We ran r2SCAN on Sc2SiGe (Amm2) and found that its computed E_gap is 0.00 eV.
When B3N2P (C222) is calculated with GW (G₀W₀@r²SCAN), the computed E_gap is 2.56 eV.
We ran LDA+SOC on tetragonal Fr2AsCl5 (I4mm, #107) and found that its computed E_gap is 3.08 eV.
We ran HSE06 on tetragonal InHfZn (I4mm, #107) and found that its computed E_gap is 0.00 eV.
When trigonal ordered SnW0.5Mo0.5Se4 (P3m1, #156) is calculated with PBEsol+DMFT, the computed E_gap is 0.00 eV.
We ran r²SCAN+D3(BJ)+SOC on AgF3 (P6322) (on the lattice of CuF3) and found that its computed E_gap is 0.00 eV.
When rhombohedral Se4O9 (R-3, #148) (biaxially strained by -1% in the (0001) plane) is calculated with LDA, the computed E_gap is 1.59 eV.
We ran B3LYP+SOC on orthorhombic Cs2KNaOI2 (Immm, #71) (biaxially strained by -1.2% in the (001) plane) and found that its computed E_gap is 3.19 eV.
We ran r2SCAN on monoclinic Sr2CrNbO6 (C2/m, #12) (ε_[010] = +1%, uniaxial) (remark: not the ground state) and found that its computed E_gap is 1.60 eV. Measurements on unstrained Sr2CrNbO6 (Fm-3m) find a band gap of 2.36 eV (diffuse reflectance).
When tetragonal ordered Ca0.25Sr0.75S (P4/mmm, #123) is calculated with HSE06, the computed E_gap is 3.43 eV.
We ran B3LYP on tetragonal CdAl2Te4 (P-42m, #111) and found that its computed E_gap is 2.55 eV.
We ran r²SCANh on orthorhombic ordered In0.2Ga0.2Al0.6Sb (Imm2, #44) and found that its computed E_gap is 1.40 eV.
We ran HSE06 on orthorhombic SrScZn4 (Pmmm, #47) (at the lattice parameters of CaScZn4) and found that its computed E_gap is 0.00 eV.
We ran HISS on trigonal niobium subcarbide (P-3m1, #164) (biaxially strained by +2.4% in the (10-10) plane) and found that its computed E_gap is 0.00 eV. In the lab, unstrained NbC0.5 (alloy, orthorhombic) shows a band gap of 0 eV (a metal, no gap).
When Pb2SnS2Te (P-3m1) (+2.4% uniaxial strain along [0001]) is calculated with WC, the computed E_gap is 0.00 eV.
We ran rMS-RPBEl on rhombohedral VMo2CrO6 (R3, #146) (P = 8 GPa) and found that its computed E_gap is 0.00 eV.
When AlInGaBAs4 (Pm) is calculated with r2SCAN, the computed E_gap is 0.56 eV.
We ran AM05 on orthorhombic CaScGe2 (Amm2, #38) (at the lattice parameters of YScGe2) and found that its computed E_gap is 0.00 eV.
We ran LDA on cubic TiIrCdAl (F-43m, #216) and found that its computed E_gap is 0.28 eV.
We ran HISS on BaMg3La2 (P4/mmm) (-4.5% uniaxial strain along [110]) and found that its computed E_gap is 0.00 eV.
We ran LDA on YAlO3 (Pnma) (at 9 GPa) and found that its computed E_gap is 5.75 eV.
We ran r2SCAN on trigonal CoCuIn3 (P3m1, #156) (biaxially strained by +2% in the (11-20) plane) and found that its computed E_gap is 0.00 eV.
When Sn3HfO8 (Immm) (on the lattice of Sn3GeO8) is calculated with AM05, the computed E_gap is 2.52 eV.
When trigonal SnV3CGe3 (P3m1, #156) (at the lattice parameters of SnSi3CGe3) is calculated with PBEsol, the computed E_gap is 0.00 eV.
We ran r2SCAN on tetragonal Mn2Ni3Cu (P4/mmm, #123) and found that its computed E_gap is 0.00 eV.
When rhombohedral Li2TlAsI6 (R-3, #148) (+2% uniaxial deformation along [0001], cell otherwise fixed) is calculated with HSE06, the computed E_gap is 2.72 eV.
When tetragonal Zr2Co2BiSb (P-4m2, #115) (superlattice with 1/1 periodicity) is calculated with WC, the computed E_gap is 1.00 eV.
We ran HSE06 on monoclinic Ge3Si6C (Cm, #8) (ε_[001] = -3%, uniaxial) and found that its computed E_gap is 0.56 eV.
When monoclinic K2CdSnS4 (C2, #5) (ε_[010] = +0.8%, uniaxial) is calculated with RS-DDH, the computed E_gap is 3.58 eV. In the lab, unstrained K2CdSnS4 (monoclinic) shows a band gap of 2.2 eV.
When NaAg2AuS2 (C2/m) is calculated with HSE12, the computed E_gap is 2.80 eV.
We ran r²SCAN+SOC on hexagonal YRuGa (P-62m, #189) and found that its computed E_gap is 0.00 eV.
We ran HISS on cubic Co3Ni (Pm-3m, #221) (P = 1.5 GPa) and found that its computed E_gap is 0.00 eV.